Compound	Symmetry	System	Theory	Result	measured
Li$_8$Fe$_4$O$_{11}$	P1	-	r2SCAN+U	largest atomic magnetic moment 3.93 μ_B; μ_0M_s 0.00 T; energy of the lowest non-ferromagnetic order relative to the ferromagnetic state -20 meV per magnetic atom	-
perovskite BiInO$_3$	Pna2$_1$	-	DFT-r2SCAN	elastic shear modulus 48 GPa; modulus of elasticity in tension 126 GPa	-
Ni13Ga9	C2/m	-	DFT-r2SCAN	atomic volume 11.9 A^3/atom	volume 12.32 Å³/atom (diffraction)
Ti$_5$CuSb$_2$	I4/mcm	-	DFT-r2SCAN	largest atomic magnetic moment 0.37 μ_B; μ_0M_s 0.00 T; spin polarization ratio at the Fermi energy (absolute value) 0.00 %; energy of the lowest non-ferromagnetic order relative to the ferromagnetic state -4 meV per magnetic atom	-
Al2CS	R-3m	-	G0W0 from HSE06	minimum direct G0W0 band gap (HSE06 starting point) 4.78 eV; E$_g$^dir − E$_g$ (HSE06+G0W0) 0.67 eV	-
Ruddlesden–Popper Ba$_3$Zr$_2$O$_7$	-	-	derived from the RPA on formation and cohesion (on r2SCAN's orbitals)	RPA formation energy per O atom -5.97 eV	-
V$_2$GeC MAX phase	-	ISPIN = 1	DFT-r2SCAN	density ρ 6.60 g/cm3; E$_{coh}$ 5.75 eV/atom; electronic DOS g(E$_F$) 0.621 per eV per atom	V2GeC (P63/mmc): density 6.5 g/cm³
Mn$_3$Ir$_5$ (110)	Cmmm	-	DFT-r2SCAN	surface energy γ 2.57 J m-2	-
antiperovskite Sr$_3$PN	Pm-3m	-	DFT-r2SCAN	net spin moment 0.00 μ_B/atom	-
HfCuGa	P63/mmc	-	MS2	computed E$_g$ 0.00 eV	-
NaZn2GaSe4	I-42m	(101) surface	r2SCAN+rVV10	surface energy γ 0.45 J m-2	-
Li3Cu13	Amm2	(011) surface	DFT-r2SCAN	surface energy γ 1.28 J m-2	-